Computed values

| compound | symmetry | method | average volume per atom [Å^3/atom] | observed |
|---|---|---|---|---|
| Ti<sub>3</sub>Pb | P6<sub>3</sub>/mmc | SevenNet-0 (machine-learned potential) | 18.8 | - |
| In3GaP4 | P-43m | GGA-PBEsol | 24.0 | - |
| YThP<sub>4</sub> | Pmn2<sub>1</sub> | GGA-PBEsol | 19.7 | - |
| rock salt strontium monosulfide | - | PET-OMAD-S+D3(BJ) (machine-learned potential) | 25.6 | volume = 27.27 Å³/atom (diffraction) |
| zinc blende ZnSe | F-43m | LDA | 21.4 | volume = 22.76 Å³/atom (diffraction) |
| CoCuGe2 | Pmn21 | PET-OMat-S (machine-learned potential) | 14.1 | - |
| LiBiBa<sub>6</sub>N<sub>2</sub> | P-6m2 | r²SCAN | 36.6 | - |
| In<sub>3</sub>AlN<sub>4</sub> | Pm | PET-MAD-S 1.6 (machine-learned potential) | 14.1 | - |
| Si<sub>4</sub>Ge<sub>3</sub>C | P-43m | rSCAN | 18.1 | - |
| Ba<sub>2</sub>CaNBi | P4/mmm | PET-OMAD-S (machine-learned potential) | 29.9 | - |
| Pd (palladium) | Fm-3m | GGA-PBEsol | 14.6 | volume = 14.71 Å³/atom (diffraction) |
| LuScTaNbO8 | P2 | GGA-PBEsol | 11.9 | - |